Q: What does r2SCAN+rVV10 give for Mg2AsI in P3m1, no. 156?
A: The volume is 26 Å³/atom.

Task: estimate the r²SCAN result for Ca2Pb5Sb in P4/mmm, no. 123.
Answer: volume 29 Å³/atom

Q: What does r²SCAN give for Th2AsO3 in C2/m, no. 12?
A: The volume is 17 Å³/atom.

Task: estimate the r2SCAN+rVV10 result for BeZnH4 in C222_1, no. 20.
Answer: volume 9 Å³/atom

Task: estimate the r2SCAN+rVV10 result for LiI·H2O in Pmma.
Answer: volume 15 Å³/atom

Q: What does r²SCAN give for MgPd2Sn in I4/mmm?
A: The volume is 17 Å³/atom.

Q: What does r2SCAN+rVV10 give for KPb2Cl5 (potassium lead chloride) in P2_1/c, no. 14?
A: The volume is 27 Å³/atom.
In experiments on it, the volume is 27.44 Å³/atom (diffraction).

Task: estimate the r2SCAN+rVV10 result for Na8PdBi7Sb2 in P4/mmm, no. 123.
Answer: volume 27 Å³/atom

Q: What does r2SCAN+rVV10 give for CsP4N7 in Pnma, no. 62?
A: The volume is 12 Å³/atom.

Q: What does GGA-PBEsol give for NaRh2Ge in Fm-3m, no. 225?
A: The volume is 14 Å³/atom.

Q: What does HSE give for chalcopyrite CuBSe2?
A: The volume is 17 Å³/atom.

Task: estimate the r²SCAN result for TaNi3 in P2_1/m, no. 11.
Answer: volume 12 Å³/atom
When TaNi3 (Pmmn) is measured, the volume is 12.22 Å³/atom (diffraction).

Q: What does r²SCAN give for Ba2PtRhN2 in Pmmm, no. 47?
A: The volume is 21 Å³/atom.

Task: estimate the r²SCAN result for Ca2PCl in R-3m, no. 166.
Answer: volume 25 Å³/atom

Task: estimate the GGA-PBEsol result for Lu2NbRu2Ir in P4/mmm, no. 123.
Answer: volume 17 Å³/atom

Task: estimate the r²SCAN result for Ca7Mg5Te4O24 in R3, no. 146.
Answer: volume 12 Å³/atom

Task: estimate the r2SCAN+rVV10 result for Li2SiP2 in Cc, no. 9.
Answer: volume 17 Å³/atom

Q: What does r2SCAN+rVV10 give for In4Ge5Se4Br2 in R-3m?
A: The volume is 28 Å³/atom.

Task: estimate the vdW-DF3-opt2 result for PtSnS in R3, no. 146.
Answer: volume 20 Å³/atom

Task: estimate the r2SCAN+rVV10 result for rock-salt scandium monosulfide in Fm-3m, no. 225.
Answer: volume 18 Å³/atom
Experimentally, it has a volume of 17.23 Å³/atom (diffraction).

Task: estimate the HSE result for TlIF4 in C2/m, no. 12.
Answer: volume 23 Å³/atom

Task: estimate the r²SCAN result for Mn2Fe2N in P4/mmm.
Answer: volume 12 Å³/atom

Task: estimate the r²SCAN result for Ta2MoH2 in Imm2, no. 44.
Answer: volume 11 Å³/atom

Task: estimate the r²SCAN result for rock-salt yttrium phosphide in Fm-3m, no. 225.
Answer: volume 23 Å³/atom
Measurements on it find a volume of 22.57 Å³/atom (diffraction).